According to HSE06 hybrid DFT, CuBeGa2Si3BN8 [Pc, no. 7] has a theoretical E_g^dir of 3.85 eV and a calculated density of 4.73 g/cc. According to HSE06 hybrid DFT, MgScInS4 [Imma, no. 74] has a theoretical E_g^dir of 2.56 eV and a bandgap calculated with spin–orbit coupling (SOC) of 2.55 eV. At the HSE06 hybrid DFT level, BiHfS3Cl [Pnma, no. 62] shows a theoretical E_g^dir of 2.31 eV. According to HSE06 hybrid DFT, ZnGa2SnN4 [Pc, no. 7] has a theoretical E_g^dir of 2.18 eV. At the HSE06 hybrid DFT level, Ca2ZrO4 [Pbam, no. 55] shows a theoretical E_g^dir of 5.47 eV and a bandgap calculated with spin–orbit coupling (SOC) of 5.47 eV. According to HSE06 hybrid DFT, NiInAlBr6 [P2_1/m, no. 11] has a theoretical E_g^dir of 3.22 eV and a bandgap calculated with spin–orbit coupling (SOC) of 3.00 eV. According to HSE06 hybrid DFT, KNb3O8 (potassium triniobate) [Cmcm, no. 63] has a theoretical E_g^dir of 4.35 eV, a bandgap calculated with spin–orbit coupling (SOC) of 4.20 eV, a calculated density of 4.06 g/cc and a decomposition energy (negative if stable) of -7 meV/atom. Experiment gives it a band gap of 3.7 eV (powder). According to HSE06 hybrid DFT, KVN2 [Cmce, no. 64] has a theoretical E_g^dir of 2.42 eV. At the HSE06 hybrid DFT level, CsRbTeCl2F4 [P-1, no. 2] shows a theoretical E_g^dir of 5.16 eV and a bandgap calculated with spin–orbit coupling (SOC) of 4.98 eV. At the HSE06 hybrid DFT level, SrCa2Cd2As2Se2 [R-3m, no. 166] shows a theoretical E_g^dir of 1.80 eV. At the HSE06 hybrid DFT level, CsScTe2 [R-3m, no. 166] shows a theoretical E_g^dir of 2.20 eV and a bandgap calculated with spin–orbit coupling (SOC) of 1.29 eV. According to HSE06 hybrid DFT, TeO3 (tellurium trioxide) [Cmcm, no. 63] has a theoretical E_g^dir of 2.66 eV and a bandgap calculated with spin–orbit coupling (SOC) of 2.67 eV. Experiment gives TeO3 (VF3-type rhombohedral (phase I, beta-TeO3), R-3c) a band gap of 3.25 eV (powder). At the DFT (PBEsol) level, K2BiPaO6 [Fm-3m, no. 225] shows a theoretical E_g^dir of 1.69 eV. According to HSE06 hybrid DFT, Li2W5S12 [P2, no. 3] has a theoretical E_g^dir of 2.02 eV. At the HSE06 hybrid DFT level, Ca2AlPCl4 [P-3m1, no. 164] shows a theoretical E_g^dir of 3.33 eV. At the HSE06 hybrid DFT level, KV2Mo2O8(AsO4) [P-1, no. 2] shows a theoretical E_g^dir of 2.79 eV and a bandgap calculated with spin–orbit coupling (SOC) of 2.79 eV. According to HSE06 hybrid DFT, Li2Mo2O7 (lithium dimolybdate) [Cmc2_1, no. 36] has a theoretical E_g^dir of 2.84 eV and a bandgap calculated with spin–orbit coupling (SOC) of 2.84 eV. At the HSE06 hybrid DFT level, AlSi4C4N [Pmc2_1, no. 26] shows a theoretical E_g^dir of 3.80 eV. At the HSE06 hybrid DFT level, Na4Al3HSi3O14 [Cc, no. 9] shows a theoretical E_g^dir of 4.98 eV. According to HSE06 hybrid DFT, gadolinium aluminum garnet (Gd3Al5O12) has a theoretical E_g^dir of 5.99 eV. In the lab, Gd3Al5O12 (Ia-3d) shows an optical gap of 5.87 eV (garnet, UV/vis absorption). According to HSE06 hybrid DFT, Zn2SiO4 (zinc silicate) [R-3, no. 148] has a theoretical E_g^dir of 4.82 eV. When it is measured, the band gap is 5.4 eV (willemite). According to HSE06 hybrid DFT, CsSbSe3 [P2_1, no. 4] has a theoretical E_g^dir of 2.00 eV and a bandgap calculated with spin–orbit coupling (SOC) of 1.85 eV. According to HSE06 hybrid DFT, PbV2O7 [P-31c, no. 163] has a theoretical E_g^dir of 3.84 eV. At the HSE06 hybrid DFT level, Al4GeC4 [Pnnm, no. 58] shows a theoretical E_g^dir of 1.74 eV and a bandgap calculated with spin–orbit coupling (SOC) of 1.73 eV. At the HSE06 hybrid DFT level, cubic perovskite strontium germanate shows a theoretical E_g^dir of 2.85 eV and a bandgap calculated with spin–orbit coupling (SOC) of 2.12 eV. In experiments on it, the smallest direct gap is 3.5 eV (cubic perovskite) and the band gap is 2.7 eV (cubic perovskite). According to DFT-LDA, Rb2Te3 [Immm, no. 71] has a theoretical E_g^dir of 0.63 eV. According to HSE06 hybrid DFT, Zr3SiO8 [I-42m, no. 121] has a theoretical E_g^dir of 5.86 eV and a bandgap calculated with spin–orbit coupling (SOC) of 5.65 eV. At the HSE06 hybrid DFT level, Cd2Ga2S5 [C2] shows a theoretical E_g^dir of 2.88 eV. At the r2SCAN+rVV10 level, AlGe2Se [P6_3/mmc, no. 194] shows a theoretical E_g^dir of 0.76 eV. According to HSE06 hybrid DFT, cubic pyrochlore scandium pyrogermanate has a theoretical E_g^dir of 5.71 eV and a bandgap calculated with spin–orbit coupling (SOC) of 5.60 eV. According to HSE06 hybrid DFT, phenacite-type lithium molybdate has a theoretical E_g^dir of 6.17 eV, a bandgap calculated with spin–orbit coupling (SOC) of 6.12 eV, a calculated density of 3.04 g/cc and a decomposition energy (negative if stable) of -78 meV/atom. In experiments on Li2MoO4 (R-3), the density is 3.03 g/cm³ (single crystal). At the HSE06 hybrid DFT level, AcF3 (actinium fluoride) [P6_3/mmc, no. 194] shows a theoretical E_g^dir of 9.05 eV.